First-principles data

We ran r²SCAN on InMoF₆ (R3̄, #148) and found that its maximum local magnetic moment is 1.73 μB, its saturation magnetic polarisation J_s is 0.00 T and its E(lowest non-FM order) − E(FM) is -1 meV per magnetic atom.

When CeNi₅As₃ (Cmcm, #63) is calculated with r²SCAN, the maximum local magnetic moment is 0.92 μB and the abs((N_↑ − N_↓)/(N_↑ + N_↓)) at E_F is 0.0 %.

When rhombohedral perovskite lanthanum manganite is calculated with PBE, the maximum local magnetic moment is 3.28 μB, the saturation magnetic polarisation J_s is 0.77 T, the abs((N_↑ − N_↓)/(N_↑ + N_↓)) at E_F is 92 % and the E(lowest non-FM order) − E(FM) is 31 meV per magnetic atom. Measurements on LaMnO3 (orthorhombic perovskite, Pnma) find an ordered moment of 3.87 μB (powder, for Mn, earlier experiment).

We ran r²SCAN+rVV10 on Cs₂NpBr₆ (Fm3̄m, #225) and found that its maximum local magnetic moment is 2.96 μB, its saturation magnetic polarisation J_s is 0.00 T and its E(lowest non-FM order) − E(FM) is -1 meV per magnetic atom.

When Cs₂AgBr₄ (P4/mmm, #123) is calculated with r²SCAN+rVV10, the maximum local magnetic moment is 0.28 μB, the saturation magnetic polarisation J_s is 0.00 T and the E(lowest non-FM order) − E(FM) is -31 meV per magnetic atom.

When TlMn₂AuTe₄ (Imma, #74) is calculated with r²SCAN+rVV10 (remark: the magnetic order is undecided), the maximum local magnetic moment is 4.26 μB, the saturation magnetic polarisation J_s is 0.23 T, the abs((N_↑ − N_↓)/(N_↑ + N_↓)) at E_F is 31 % and the E(lowest non-FM order) − E(FM) is -0.4 meV per magnetic atom.

When monoclinic bismuth chromite is calculated with r²SCAN+U, the maximum local magnetic moment is 2.42 μB, the saturation magnetic polarisation J_s is 0.00 T and the E(lowest non-FM order) − E(FM) is -25 meV per magnetic atom. Experimentally, it has an ordered moment of 2.55 μB (monoclinic distorted perovskite, powder, for Cr, neutron diffraction) and a saturation moment per atom of 0.01 μB (in a saturating field, approximate weak net moment of antiferromagnet, below 120 K).

When Y₂VO₅ (C2/c, #15) is calculated with r²SCAN+U (remark: the magnetic order is undecided), the maximum local magnetic moment is 0.71 μB, the saturation magnetic polarisation J_s is 0.00 T and the E(lowest non-FM order) − E(FM) is 0.0 meV per magnetic atom.

When Rb2CrF6 (P-3m1) is calculated with r²SCAN+U (remark: the magnetic order is undecided), the maximum local magnetic moment is 1.63 μB, the saturation magnetic polarisation J_s is 0.17 T and the E(lowest non-FM order) − E(FM) is 0.0 meV per magnetic atom.

We ran PBEsol on Ca2Fe2O5 (Ima2) and found that its maximum local magnetic moment is 3.35 μB, its saturation magnetic polarisation J_s is 0.00 T and its E(lowest non-FM order) − E(FM) is -192 meV per magnetic atom. Experiment gives Ca2Fe2O5 (Pnma) an ordered moment of 4.5 μB (for Fe, 4.2 K).

We ran r²SCAN on La₂Co₃Zn₁₄ (R3̄m, #166) and found that its maximum local magnetic moment is 1.60 μB, its saturation magnetic polarisation J_s is 0.00 T, its abs((N_↑ − N_↓)/(N_↑ + N_↓)) at E_F is 0.0 % and its E(lowest non-FM order) − E(FM) is -16 meV per magnetic atom.

When KLiMn2O4 (C2/m) is calculated with r²SCAN+U+rVV10, the maximum local magnetic moment is 3.31 μB, the saturation magnetic polarisation J_s is 0.00 T and the E(lowest non-FM order) − E(FM) is -50 meV per magnetic atom.

When EuIr₃Si₂ (Imma, #74) is calculated with PBE, the maximum local magnetic moment is 6.59 μB, the saturation magnetic polarisation J_s is 0.77 T, the abs((N_↑ − N_↓)/(N_↑ + N_↓)) at E_F is 64 % and the E(lowest non-FM order) − E(FM) is 12 meV per magnetic atom.

We ran r²SCAN on GaMoO3 (P-1) and found that its maximum local magnetic moment is 1.14 μB, its saturation magnetic polarisation J_s is 0.00 T and its E(lowest non-FM order) − E(FM) is -152 meV per magnetic atom.

When Ca₂NiO₄ (I4/mmm, #139) is calculated with r²SCAN, the maximum local magnetic moment is 0.21 μB, the saturation magnetic polarisation J_s is 0.03 T, the abs((N_↑ − N_↓)/(N_↑ + N_↓)) at E_F is 50 % and the E(lowest non-FM order) − E(FM) is 5 meV per magnetic atom.

When Mn2CrO6 (C2/m) is calculated with r²SCAN, the maximum local magnetic moment is 2.48 μB, the saturation magnetic polarisation J_s is 0.00 T and the E(lowest non-FM order) − E(FM) is -19 meV per magnetic atom.

We ran r²SCAN+U on Ni2GaOF5 (I41md) and found that its maximum local magnetic moment is 1.75 μB, its saturation magnetic polarisation J_s is 0.00 T and its E(lowest non-FM order) − E(FM) is -13 meV per magnetic atom.

We ran r²SCAN on Ba₂ScIrO₆ (Fm3̄m, #225) and found that its maximum local magnetic moment is 0.83 μB, its saturation magnetic polarisation J_s is 0.17 T, its abs((N_↑ − N_↓)/(N_↑ + N_↓)) at E_F is 100 % and its E(lowest non-FM order) − E(FM) is 42 meV per magnetic atom.

When Li₅MnO₄ (C2/m, #12) is calculated with PBE, the maximum local magnetic moment is 3.01 μB, the saturation magnetic polarisation J_s is 0.00 T and the E(lowest non-FM order) − E(FM) is -12 meV per magnetic atom.

We ran r²SCAN on CoBeB (P6̄2m, #189) and found that its maximum local magnetic moment is 0.72 μB and its abs((N_↑ − N_↓)/(N_↑ + N_↓)) at E_F is 14 %.

We ran r²SCAN+U on sodium manganese trichloride (I4̄, #82) and found that its maximum local magnetic moment is 4.47 μB, its saturation magnetic polarisation J_s is 0.00 T and its E(lowest non-FM order) − E(FM) is -19.8 meV per magnetic atom.

We ran r²SCAN on BaFeIO₆ (P312, #149) and found that its maximum local magnetic moment is 3.92 μB, its saturation magnetic polarisation J_s is 0.00 T and its E(lowest non-FM order) − E(FM) is -9 meV per magnetic atom.

We ran r²SCAN+U on KTb₂NiO₅ (Pnma, #62) (remark: 4f moments left out; the magnetic order is undecided) and found that its maximum local magnetic moment is 0.94 μB, its saturation magnetic polarisation J_s is 0.10 T and its E(lowest non-FM order) − E(FM) is 0.0 meV per magnetic atom.

When Mg2Mn5O12 (P2/m) is calculated with r²SCAN+U (remark: the magnetic order is undecided), the maximum local magnetic moment is 2.72 μB, the saturation magnetic polarisation J_s is 0.84 T and the E(lowest non-FM order) − E(FM) is 0.0 meV per magnetic atom.